DFT results

bismuth tellurobromide (space group P3m1); HSE06 with spin-orbit coupling; excess of the least direct gap over the band gap by HSE06 with spin-orbit coupling: 0.03 eV; narrowing of HSE06's band gap by spin-orbit coupling: 1.09 eV
delafossite LaCuO2 (space group R-3m); r2SCAN; volume: 18.1 Å³ per atom; vs measured: volume = 18.10 Å³/atom (diffraction)
ZnSi2Se (space group R3m); HSE06 with spin-orbit coupling where it matters, over all directions; electron effective mass: 0.30 electron masses
Ta2W3Si10 (space group I4/mmm), (110) surface; r2SCAN; surface energy: 2.40 J/m²
CaCo5O10 (space group P-1); r²SCAN+U; shear modulus: 53 GPa; Young's modulus: 134 GPa
Co2Mn7N9 (space group C2/m); r2SCAN; density: 6.56 g/cm³; energy above competing phases: 45 meV/atom; cohesive energy: 4.59 eV/atom; states at Fermi level: 0.23 per eV per atom
CsScP2Se6 (space group P213); r²SCAN+rVV10; shear modulus: 9 GPa; Young's modulus: 25 GPa
Hf4TaN5 (space group I4/m); r2SCAN; formation energy: -1.71 eV per atom
Ra6ThO8 (space group Fm-3m), temperature: 300; Boltzmann equation in r²SCAN; mean width of the phonons, as a share of their frequency, in r2SCAN at 300 K: 8.4 %
CaAl3(NO2)F12 (space group Cmcm); r²SCAN+rVV10; volume: 14.1 Å³ per atom
Ag2InGaTe2Se2 (space group C2); r²SCAN for the defects, against the other code's G0W0 band edges; p-type doping limit above G0W0's valence-band top: 0.45 eV; n-type doping limit below G0W0's conduction-band bottom: -0.29 eV
PbMnTaO5 (space group Pbam); r2SCAN; formation energy: -2.31 eV per atom
orthorhombic calcium bismuth titanate, (113) surface; r2SCAN; surface energy: 0.97 J/m²
Au2In3 (space group P-3m1); r2SCAN; volume: 23.2 Å³ per atom
NaCu2SiS2F3 (space group P2); HSE06; volume: 18.6 Å³ per atom
CuAu2O4 (space group P21/c); Meep, on r²SCAN+U with the gap of HSE06; wire-grid extinction ratio at 365 nm: 7.2 dB; wire-grid transmittance at 365 nm: 85 %
hexagonal yttrium orthoaluminate (space group P63/mmc); r2SCAN (remark: without LO-TO splitting); highest zone-center phonon: 873 cm⁻¹
MgBeTe2 (space group I-42d); r²SCAN+rVV10; density: 4.37 g/cm³; energy above competing phases: 38 meV/atom; cohesive energy: 3.38 eV/atom
GaGeSe (space group R-3m); HSE06 with spin-orbit coupling; excess of the least direct gap over the band gap by HSE06 with spin-orbit coupling: 0.00 eV; narrowing of HSE06's band gap by spin-orbit coupling: 0.05 eV
CdBe5Se6 (space group P31m), (10-10) surface; r2SCAN; surface energy: 0.40 J/m²
Bi2PTe3Br3 (space group P31m); rev-vdW-DF2; volume: 32.8 Å³ per atom
La3CI6 (space group P-1); r²SCANh; magnetic moment: 0.00 μB per atom
CsNaSn2Sb2 (space group P3m1), temperature: 300; derived from AMSET without the carriers' screening of phonons (r²SCAN's bands fitted to HSE06's, with spin-orbit coupling), and from the phonons' Boltzmann equation (r²SCAN+rVV10); peak figure of merit with electrons at 600 K for the lattice scaled from 300 K: 1.97
La3Mg2P2S2 (space group R-3m); r²SCAN+rVV10, for the best-conducting or the mean polarisation; energy of the lowest plasmon for the best-conducting or the mean polarisation: 1.89 eV
CaBi2O6 (space group P-31m); r2SCAN; shear modulus: 43 GPa; Young's modulus: 112 GPa
Hg3UO6 (space group R-3), temperature: 300; Boltzmann equation in PET-OMat, on a structure that the potential relaxed and DFT didn't; mean lattice thermal conductivity at 300 K by the Boltzmann equation in a learned potential: 0.93 W/(m K); lattice thermal conductivity in its best direction at 300 K by the Boltzmann equation in a learned potential: 1.07 W/(m K); lattice thermal conductivity in its worst direction at 300 K by the Boltzmann equation in a learned potential: 0.64 W/(m K); ratio of the best direction's lattice thermal conductivity to the worst's at 300 K by the Boltzmann equation in a learned potential: 1.67; mean lattice thermal conductivity with one isotope of each element at 300 K by the Boltzmann equation in a learned potential: 0.93 W/(m K); mean width of the phonons, as a share of their frequency, at 300 K by the Boltzmann equation in a learned potential: 4.08 %
Ba3Pd2S (space group Cmmm), spin-orbit: if heavy; isotropic Eliashberg theory in r²SCAN; superconducting temperature by isotropic Eliashberg theory in r2SCAN, with any correction for spin-orbit coupling: 0.0 K
AlMoF6 (space group P21/c); r²SCAN+U+rVV10; share of the heat-carrying phonons' scattering that is by four-phonon collisions at 300 K by the Boltzmann equation in r2SCAN+U: 8.0 %; free path beyond which half of the heat is carried at 300 K by the Boltzmann equation in r2SCAN+U: 29.7 nm
Na2As (space group I4/mcm); r2SCAN; magnetic moment: 0.00 μB per atom
NaLuMg6S8 (space group R3m); r2SCAN; lattice thermal conductivity in its best direction at 300 K by the Boltzmann equation in r2SCAN: 11.01 W/(m K)
Sc6HfZr6TaN16 (space group R-3m); r2SCAN; density: 6.30 g/cm³; energy above competing phases: 52 meV/atom; cohesive energy: 6.89 eV/atom; states at Fermi level: 0.14 per eV per atom
Y5ZrN4F4 (space group R-3m); r²SCAN+D4; density: 5.78 g/cm³; energy above competing phases: 63 meV/atom; states at Fermi level: 0.18 per eV per atom